Computed values

1. RbIO3 in R3m, No. 160, with the lattice vectors of KIO3: RS-DDH calculated band gap 4.57 eV; vs experiment: unstrained RbIO3 (R3m): band gap = 4.0 eV (powder)
2. ZnCd2HgS3Se in Pm, No. 6: MACE-MPA-0 (machine-learned potential) energy of formation -0.53 eV/atom
3. LaYO3 in P3m1, No. 156, (3,3) superlattice: HSE calculated band gap 5.42 eV
4. Zn4STe3 in P3m1, No. 156: PET-OMat-S (machine-learned potential) lowest optical phonon at the zone centre (negative if imaginary) 32.47 cm⁻¹
5. TiCu3Al2 in P4/mmm, No. 123: WC density of states within about 0.2 eV of the Fermi level 0.388 states/eV per atom, spin polarisation near the Fermi level 0.90 %, largest spin moment on one atom 0.478 μB
6. YCrO3 in R-3c, No. 167, with the lattice vectors of LaCrO3: GGA-PBEsol mean distance to the nearest neighbour 2.046 Å, mean distance from the Y site to its 3 nearest neighbours 2.224 Å
7. Ga4B2As5Sb in P3m1, No. 156: PET-MAD-S 1.6 (machine-learned potential) (remark: without LO-TO splitting) top optical phonon 597 cm-1
8. LaY2Cu in P4/mmm: GGA-PBEsol (remark: without LO-TO splitting) top optical phonon 133 cm-1
9. ScSb3Se4S2 in Pm: r2SCAN+D3(BJ)-ATM volume 26.1 Å³/atom
10. TiPdAs in P-62m, No. 189: WC density of states within about 0.2 eV of the Fermi level 0.844 states/eV per atom, spin polarisation near the Fermi level 12.19 %, largest spin moment on one atom 0.275 μB
11. GaAs, uniaxially strained by +2.4% along [111]: HSE calculated smallest direct gap 1.156 eV, energy relative to the unstrained cell 5.514 meV/atom, uniaxial stress, positive in tension 3.307 GPa; vs experiment: unstrained GaAs (zincblende, F-43m): band gap = 1.42 eV (297 K, earlier measurement quoted from literature)
12. MgYPt2 in Fm-3m, No. 225: PET-OMAD-S (machine-learned potential) longitudinal speed of sound in a polycrystal 3.534 km/s, transverse speed of sound in a polycrystal 1.344 km/s, elastic Debye temperature 172.4 K
13. TiIrPtNi in Pmmm, No. 47: GGA-PBEsol energy of formation -0.72 eV/atom
14. Ga2SeSTe in Cc, No. 9: vdW-DF3-opt1 volume 26.5 Å³/atom
15. Mg2Cd3S4Se in Imm2, No. 44, (001) plane strained biaxially by +1.5%: r²SCAN static permittivity 8.1
16. rock-salt SrS in Fm-3m: GGA-PBEsol shear modulus (Hill average) 34.63 GPa, Young's modulus (Hill average) 85.39 GPa, elastic constant C11 123.1 GPa, elastic constant C12 18.38 GPa, elastic constant C44 26.11 GPa, highest zone-centre vibration of the computed cell 217.7 cm⁻¹